r2SCAN+rVV10 predicts that a two-dimensional structure of SiSb<sub>2</sub>Te<sub>4</sub> (R-3m) (1 layer) has an effective mass of electrons of 0.11 m_0.

r2SCAN gives La<sub>3</sub>AgO<sub>6</sub> (P2/m) (remark: doubtful) an effective mass of electrons of 1.59 m_0.

LDA gives ordered Mg<sub>0.25</sub>Zn<sub>0.5</sub>Hg<sub>0.25</sub>Se<sub>0.25</sub>Te<sub>0.75</sub> (Pm) an effective mass of electrons of 0.07 m_0.

LDA gives ordered Ba<sub>0.875</sub>Sr<sub>0.125</sub>S (P-6m2) an effective mass of electrons of 0.53 m_0.

BEEF-vdW predicts that Ge<sub>3</sub>SeTe<sub>2</sub> (P3m1) has an effective mass of electrons of 0.26 m_0.

PBEsol gives ordered LiNbSe<sub>1.5</sub>S<sub>0.5</sub> (P3m1) an effective mass of electrons of 0.50 m_0.

r2SCAN predicts that Ca<sub>3</sub>MgC<sub>6</sub> (Pm) has an effective mass of electrons of 0.81 m_0.

r2SCAN+rVV10 predicts that CsRbCaH4 (Cmcm) has an effective mass of electrons of 0.81 m_0.

optPBE-vdW gives Na5BrI4 (I4/mmm) an effective mass of electrons of 0.29 m_0.

r2SCAN gives Fr2AsOF5 (I4mm) an effective mass of electrons of 0.66 m_0.

r2SCAN predicts that HfTi<sub>2</sub>SiO<sub>8</sub> (Imm2) has an effective mass of electrons of 1.92 m_0.

PBEsol predicts that Al2AsSb (P3m1) has an effective mass of electrons of 0.20 m_0.

vdW-DF3-opt1 predicts that Pb<sub>2</sub>Zr<sub>3</sub>O<sub>8</sub> (C2/m) has an effective mass of electrons of 1.30 m_0.

PBEsol gives RuTlF<sub>6</sub> (R-3m) an effective mass of electrons of 1.90 m_0.

PBEsol+D3 predicts that ordered GaTe<sub>0.5</sub>Se<sub>0.5</sub> (Pnma) (remark: doubtful: the cells may be in different spin or electronic states, so their differences needn't come from the stated change) has an effective mass of electrons of 0.37 m_0.

r2SCAN+rVV10 gives Pb2SO5 (C2/m) an effective mass of electrons of 0.59 m_0.

rev-vdW-DF2 gives a two-dimensional structure of NbOBr<sub>2</sub> (niobium oxide dibromide) (P-1) (2 layers) an effective mass of electrons of 0.65 m_0.

LDA gives BSi<sub>2</sub>P (I-42d) (remark: doubtful: the gap is so narrow that the bands may be inverted) an effective mass of electrons of 0.30 m_0.

LDA gives ordered Y<sub>3</sub>Ta<sub>0.5</sub>Nb<sub>0.5</sub>O<sub>7</sub> (C2) an effective mass of electrons of 1.17 m_0.

LDA predicts that ordered In<sub>0.2</sub>Al<sub>0.8</sub>P<sub>0.2</sub>As<sub>0.8</sub> (Cm) (remark: doubtful) has an effective mass of electrons of 0.37 m_0.

PBEsol gives Sr<sub>5</sub>PbTe<sub>6</sub> (P-31m) an effective mass of electrons of 0.75 m_0.

PBEsol+U+SOC predicts that Cr<sub>2</sub>AsPS<sub>8</sub> (Cm) (remark: doubtful) has an effective mass of electrons of 0.60 m_0.

PBEsol gives BaSiSe<sub>3</sub> (C2/m) (remark: doubtful) an effective mass of electrons of 0.71 m_0.

PBEsol gives SrCaAuO<sub>2</sub>Cl (P2/m) (remark: doubtful) an effective mass of electrons of 0.56 m_0.

r2SCAN gives CaMg2CdTe3Se (Immm) an effective mass of electrons of 0.25 m_0.

r2SCAN+rVV10 predicts that a sheet of MgTeMoO6 (P21212) (2 layers) has an effective mass of electrons of 1.15 m_0.

PBEsol predicts that ordered YTa<sub>0.5</sub>Nb<sub>0.5</sub>O<sub>4</sub> (C2) has an effective mass of electrons of 2.39 m_0.

r2SCAN+D3(BJ)-ATM predicts that Al<sub>3</sub>Ga<sub>3</sub>P<sub>5</sub>As (P1) has an effective mass of electrons of 0.42 m_0.

r2SCAN predicts that wurtzite ZnS (P63mc) has an effective mass of electrons of 0.20 m_0. In the lab, it shows an electron mass of 0.28 m_e (experimental value quoted from Madelung's 1992 compilation).

AM05 gives ordered AgGaSe<sub>0.5</sub>Te<sub>1.5</sub> (C2) an effective mass of electrons of 0.04 m_0.

PBEsol gives ordered Cs<sub>0.5</sub>K<sub>2.5</sub>H<sub>2</sub>F (C2/m) an effective mass of electrons of 1.02 m_0.

LDA gives KSnF<sub>3</sub> (potassium trifluorostannate(II)) (R-3) an effective mass of electrons of 1.11 m_0.